Measurements on unstrained MgCd (Pmma) find a volume of 21.31 Å³/atom (diffraction).
Q: What does PBE give for MgCd (P3m1, no. 156) (+4.5% (0001) biaxial strain)?
A: The volume is 23.5 Å3/atom.

Task: estimate the PBE result for Hf₂TiMoSi₂ (P2₁/m, no. 11).
Answer: volume 17.0 Å3/atom

Q: What does rigid-ion Morse (force field) give for SnSi₂O₆ (C2, no. 5) (+1.6% (001) biaxial strain)?
A: The volume is 15.3 Å3/atom.

Q: What does rev-vdW-DF2 give for Hg4SnSe4Te (R3m)?
A: The volume is 25.3 Å3/atom.

Q: What does PET-OMat-S (machine-learned potential) give for PdIrAl4 (P4/mmm)?
A: The volume is 17.5 Å3/atom.

Task: estimate the PET-OMat-S (machine-learned potential) result for PtNi₃Si₄ (Pm, no. 6).
Answer: volume 13.0 Å3/atom

Q: What does MACE-MPA-0 (machine-learned potential) give for Ag₂Ni₃Sn₂ (Cm, no. 8)?
A: The volume is 17.2 Å3/atom.

Task: estimate the r2SCAN result for ZnHgSSe (P3m1, no. 156) (under an applied pressure of 1.5 GPa).
Answer: volume 23.8 Å3/atom

Measurements on HgIn2Te4 (I-4) find a volume of 33.81 Å³/atom (diffraction).
Task: estimate the LDA result for HgIn2Te4 (Fmm2).
Answer: volume 33.6 Å3/atom

Task: estimate the r2SCAN result for IrCu3 (Cmmm) (at 12 GPa).
Answer: volume 12.0 Å3/atom

Task: estimate the PBEsol result for Ga₅P₂As₃ (R3m, no. 160) (+2.25% uniaxial strain parallel to [112̄0]).
Answer: volume 21.9 Å3/atom

Task: estimate the PBE result for CuAlTe2 (I-42d) (+1.2% uniaxial strain along [110]).
Answer: volume 28.2 Å3/atom

Task: estimate the PET-MAD-S 1.6 (machine-learned potential) result for In₄Cl₃Br (P4/mmm, no. 123).
Answer: volume 28.6 Å3/atom

Task: estimate the PET-OMAD-S (machine-learned potential) result for HfZrTi₂O₈ (P4̄m2, no. 115) (-0.8% (110) biaxial strain).
Answer: volume 12.6 Å3/atom

Task: estimate the r2SCAN result for NbWTi₂O₈ (Cm, no. 8) (+1% (001) biaxial strain).
Answer: volume 12.6 Å3/atom

Task: estimate the MACE-MPA-0 (machine-learned potential) result for CsW2O6 (Fd-3m) (+3% biaxial strain in the (001) plane).
Answer: volume 16.9 Å3/atom